Calculated properties

HSE06+D3 run on GaCsS2-mC16 (space group C2/c, No. 15) finished: volume per atom = 29.3 Å^3/atom [observed: volume = 30.83 Å³/atom (diffraction)]
DD-RSH-CAM with spin-orbit coupling run on K2Zn3Se4 (space group Ibam) finished: calculated electronic band gap = 3.74 eV [observed: K2Zn3Se4 (P2/c): band gap = 3.0 eV (powder, diffuse reflectance)]
r²SCAN+rVV10 run on InSnSe3 (space group P-31m), (0001) surface finished: E_surf = 0.13 J/m²
hybrid DFT (HSE06) run on CdSiF6 (space group R-3, No. 148) (remark: relaxed again to a volume 9% larger than its try's) finished: K_HSE06 = 18 GPa, HSE06 shear modulus G = 20 GPa, HSE06 Young's modulus = 44 GPa
r²SCAN+rVV10 run on Cu2MgSiSe4 (space group Pmn21) finished: calculated direct gap E_g^dir = 1.35 eV
DFT (r2SCAN) run on TaNbO2N2 (space group C2/m) (remark: without LO-TO splitting) finished: highest Γ-point phonon frequency = 950 cm⁻¹
DFT (r2SCAN) run on Ti3Re2Tl (space group P4/mmm) finished: crystallographic density D_x = 12.07 g/cm³, ΔE vs. competing phases = -1 meV per atom, crystal binding energy relative to isolated atoms = 5.54 eV per atom, DOS at E_F = 0.52 per eV per atom
hybrid DFT (HSE06) run on MgCdSe2 (space group I-42d) finished: calculated electronic band gap = 2.57 eV
DFT (r2SCAN) run on potassium niobium oxide (K4Nb3O10) (space group I4/mmm, No. 139) finished: E_form = -2.57 eV per atom
DFT (r2SCAN) run on ZrRhCu2 (space group I4/mmm) finished: volume per atom = 14.4 Å^3/atom
r²SCAN+D4 run on MoNCl3 (space group P-1, No. 2) finished: E_form = -0.90 eV per atom
r²SCAN+D4 run on CuC3N3H4Br (space group P-1, No. 2) finished: B_0 = 24 GPa